First-principles data

* La4Pd3Sb8Sn (space group P-42m), non-spin-polarized: r2SCAN+rVV10 formation energy -0.92 eV/atom
* BiCaSc (space group P4/nmm): r2SCAN+rVV10 formation energy -0.80 eV/atom
* Ge4Hf5 (space group Pnma), N in an interstitial position: revTPSS binding energy of one added N atom 0.33 eV, volume that one added N atom takes up 8.0 Å³, change of the cell's net moment with one N atom added 0.00 μB
* La3PbTe2 (space group Immm): DFT (r2SCAN) density 6.90 g/cm³, energy above competing phases -10 meV/atom, cohesive energy 4.76 eV/atom, states at Fermi level 0.38 per eV per atom
* Ir3Si2 (space group P-3m1), dilute Zn dopant: DFT (r2SCAN) heat of solution of Zn 0.10 eV, heat of solution of Zn at saturation 0.63 eV, change of volume by one atom of Zn 1.8 Å³
* ErSbTi (space group I4/mmm): DFT (r2SCAN) formation energy -0.86 eV/atom
* AsCoGe (space group Pmn21): DFT (r2SCAN) density 7.60 g/cm³, energy above competing phases 69 meV/atom, cohesive energy 3.92 eV/atom, states at Fermi level 0.30 per eV per atom
* scandium oxysulfide (Sc2O2S) (space group P63/mmc): r2SCAN+D4 volume 13.4 Å³/atom [experiment: volume = 13.43 Å³/atom (diffraction)]
* AlCuHg2Se4 (space group I-42m): r2SCAN+rVV10 volume 24.9 Å³/atom
* L21 AlHfNi2, (111) slab, non-spin-polarized: DFT (r2SCAN) surface energy 2.28 J/m2
* Mg3NiO4 (space group Pm-3m): r2SCAN+U formation energy -2.61 eV/atom
* NTiV2 (space group I4/mmm): DFT (r2SCAN) density 5.78 g/cm³, energy above competing phases -5 meV/atom, cohesive energy 5.72 eV/atom, states at Fermi level 0.62 per eV per atom
* Mg2P2Se6 (space group R-3): evGW0 computed band gap 3.78 eV
* zircon terbium vanadate: the Hubbard-I limit (on PBEsol, with multiplets scaled to measurement) f ion's valence in the Hubbard-I limit 3, energy to bring an electron from the filled bands into the f shell, in the Hubbard-I limit 7.0 eV
* Hf4N6Ti (space group Cmcm): DFT (r2SCAN) volume 11.7 Å³/atom
* Al5Ba (space group P6/mmm), (11-20) slab: r2SCAN+rVV10 work function 3.80 eV